PBE0@PBE run on As2 B4 P1 Sb1 (space group #25) finished: calculated smallest direct gap = 2.095 eV
PBE0 run on Cd2 Se1 Te1 (space group #156), in the Hg₂SeTe lattice finished: calculated smallest direct gap = 1.446 eV
HSE06@PBE run on Ge2 N4 Si1 (space group #122) finished: calculated smallest direct gap = 4.235 eV
PBE0@PBE run on Al4 S1 Se1 Te2 (space group #156), +0.8% isotropic strain within the (0001) plane finished: calculated smallest direct gap = 2.406 eV
HSE06@PBE run on Ga2 In2 S1 Se3 (space group #156), -1% isotropic strain within the (0001) plane finished: calculated smallest direct gap = 1.536 eV
B3PW91 run on SnSi3CGe3 (space group Cm), +1.5% biaxial strain in the (001) plane finished: calculated smallest direct gap = 1.068 eV
HSE06@PBE run on Al1 B3 Ga2 N6 (space group #38), under 6 GPa pressure finished: calculated smallest direct gap = 3.601 eV
HSE06 run on S5 Se5 Sn3 Ti2 (space group #156) finished: calculated smallest direct gap = 0.738 eV
PBE+D3(BJ) run on chalcopyrite AgAlSe2 (space group I-42d), -3% biaxial strain in the (100) plane finished: calculated smallest direct gap = 1.150 eV [observed: unstrained AgAlSe2 (chalcopyrite, I-42d): band gap 2.55 eV]
HSE06@PBE run on Mg7 Pb1 Se6 Te2 (space group #38), uniaxially strained by +1.2% along [001] finished: calculated smallest direct gap = 2.586 eV
PBE0@PBE run on HfZr3O8 (space group P-42m) finished: calculated smallest direct gap = 6.988 eV
GW (G0W0@PBE) run on rutile MgF2 (space group P42/mnm), -1.6% biaxial strain in the (001) plane finished: calculated smallest direct gap = 11.27 eV [observed: unstrained MgF2 (P42/mnm): band gap 12.4 eV (reflectance)]
GW (G0W0@PBE) run on Ag1 B2 H8 Na1 (space group #156) finished: calculated smallest direct gap = 5.538 eV
PBEsol run on Al2 As2 In1 P1 (space group #119), under 0.5 GPa pressure finished: calculated smallest direct gap = 1.205 eV
HSE06@PBE run on antimony telluride, two-dimensional crystal finished: calculated smallest direct gap = 1.237 eV
PBEsol run on CrSi2 (space group P6422), +2.4% uniaxial strain along [0001], other dimensions held finished: calculated smallest direct gap = 0.567 eV [observed: unstrained CrSi2 (P6222): smallest direct gap 0.67 eV (optical absorption)]